DFT results

We ran HSEsol on Mg2CrSO8 (Amm2) and found that its calculated E_g (direct) is 3.809 eV.
We ran GW (G₀W₀@PBE) on wurtzite gallium(III) phosphide (P6_3mc, hexagonal) and found that its calculated E_g (direct) is 1.912 eV. Measurements on GaP (P63mc) find a band gap of 2.19 eV (nanostructure, film, 10 K, photoluminescence excitation).
When VPO5 (vanadium oxyphosphate) (C2/m, monoclinic) is calculated with HSE06, the calculated E_g (direct) is 3.561 eV.
When orthorhombic silicon(IV) selenide is calculated with r2SCAN+D3(BJ), the calculated E_g (direct) is 2.288 eV.
We ran GW (G₀W₀@LDA) on cubic strontium titanium oxide (Pm-3m, cubic) (under biaxial strain of +4.5% in the (001) plane, other dimensions fixed) and found that its calculated E_g (direct) is 3.440 eV. When unstrained SrTiO3 (cubic perovskite, Pm-3m) is measured, the smallest direct gap is 3.75 eV.
We ran HSE06 on AlSc2N3 (Immm, orthorhombic) and found that its calculated E_g (direct) is 2.878 eV.
When a two-dimensional crystal of ReVS4 (ε_xx = +4.5%, other strain components zero, x ∥ shortest lattice vector) is calculated with PBE, the calculated E_g (direct) is 1.116 eV.
When Ti3SrBa2O9 (Amm2, orthorhombic) (under uniaxial strain of -1.5% in the [100] direction) is calculated with rSCAN, the calculated E_g (direct) is 2.872 eV.
When ordered Sn0.5Si0.5O2 (I4_1md, tetragonal) is calculated with LDA, the calculated E_g (direct) is 2.226 eV.
When a two-dimensional crystal of GeO2 (germanium oxide) is calculated with PBEsol, the calculated E_g (direct) is 3.151 eV.
When Al2LuYO6 (I-42m, tetragonal) is calculated with PBEsol0, the calculated E_g (direct) is 6.122 eV.
When cubic LaAlO3 (Pm-3m) (+3% uniaxial strain along [110], other dimensions held) is calculated with HSE06@PBE, the calculated E_g (direct) is 5.040 eV. When unstrained LaAlO3 (perovskite, R-3c) is measured, the band gap is 5.6 eV.
When ordered Al2Ge0.5Si0.5S5 (Pmn2_1, orthorhombic) ((001) in-plane biaxial strain of +1.6%) is calculated with HSE06@PBE, the calculated E_g (direct) is 2.996 eV.
When YScO3 (R3c, rhombohedral) (under uniaxial strain of -2.25% in the [0001] direction) is calculated with PBE0, the calculated E_g (direct) is 6.736 eV.
We ran PBE0 on cubic zirconium oxide (at a pressure of 9 GPa) and found that its calculated E_g (direct) is 6.348 eV. In the lab, ZrO2 (monoclinic, P21/c) at ambient pressure shows a smallest direct gap of 5.3 eV (electron energy loss spectroscopy).
When BiAuCl4 (Cmmm, orthorhombic) is calculated with PBE+D3(BJ), the calculated E_g (direct) is 0.912 eV.
We ran GW (G₀W₀@LDA) on wurtzite cuprous chloride and found that its calculated E_g (direct) is 1.560 eV. In experiments on CuCl (F-43m), the band gap is 3.35 eV (298 K, direct).
We ran HSE06 on TiSiC2 (R3m, rhombohedral) and found that its calculated E_g (direct) is 2.220 eV.
When Ta2O5 (tantalum(V) oxide) (Pmm2, orthorhombic) is calculated with HSE06, the calculated E_g (direct) is 3.982 eV. As measured, Ta2O5 (Amm2) has a band gap of 4.0 eV (powder, diffuse reflectance).
We ran PBEsol on ordered Hg0.4Zn0.6Se0.2Te0.8 (Imm2, orthorhombic) ((001) in-plane biaxial strain of +3%) (remark: doubtful: the gap is so narrow that the bands may be crossed or inverted) and found that its calculated E_g (direct) is 0.100 eV.
When SiGe (Amm2) is calculated with PBE+SOC, the calculated E_g (direct) is 0.405 eV.
We ran rSCAN on PtPdSe4 (P21/c) and found that its calculated E_g (direct) is 0.609 eV.
We ran PBE0 on Cu2InGaO4 (P-3m1) and found that its calculated E_g (direct) is 3.505 eV.
When NaBiS2 (sodium bismuth disulfide) (I4_1/amd, tetragonal) is calculated with HSE06, the calculated E_g (direct) is 1.364 eV. In experiments on NaBiS2 (alloy, Fm-3m), the band gap is 1.4 eV (nanostructure, optical absorption).
We ran HSE06+D3(BJ) on ordered Cd0.6Hg0.4S0.6Se0.4 (R3m, rhombohedral) ((0001) in-plane biaxial strain of -0.5%) and found that its calculated E_g (direct) is 0.621 eV.
When NaO (disodium peroxide) (Immm, orthorhombic) ((010) in-plane biaxial strain of -2.4%) is calculated with GW (G₀W₀@PBE), the calculated E_g (direct) is 5.292 eV.
We ran GW (G₀W₀@PBE) on 2H-tin(IV) sulfide (P-3m1, trigonal) and found that its calculated E_g (direct) is 2.585 eV. Measurements on it find a smallest direct gap of 2.88 eV (optical measurement).
We ran HSE06@PBE on SrZnPF (P4/nmm) and found that its calculated E_g (direct) is 1.670 eV.
We ran HSE06@PBE on AgTl2AsI6 (Fm-3m, cubic) (at a pressure of 2 GPa) and found that its calculated E_g (direct) is 1.846 eV.
We ran PBE+D3(BJ) on ordered ZnS0.5Se0.5 (R3m, rhombohedral) and found that its calculated E_g (direct) is 1.509 eV.
We ran RPBE on Ruddlesden-Popper Sr2TiO4 (I4/mmm) and found that its calculated E_g (direct) is 2.246 eV.
When ordered ZnS0.8Se0.2 (I-4m2, tetragonal) (under biaxial strain of +2.4% in the (001) plane, other dimensions fixed) is calculated with HSEsol, the calculated E_g (direct) is 2.745 eV.